First-principles data

With DFT-LDA, we obtain for Cd₂SrAs₂ in P3̄m1 (+0.8% uniaxial strain along [0001]) a lowest zone-center optical phonon frequency (negative if imaginary) of 62.14 1/cm.
Calculations on osmium tetroxide in C2/c (at 1.5 GPa) with r2SCAN+D3(BJ) yield a cell volume per atom of 14.0 Å³ per atom. When OsO4 (C2) at ambient pressure is measured, the volume is 16.43 Å³/atom (diffraction).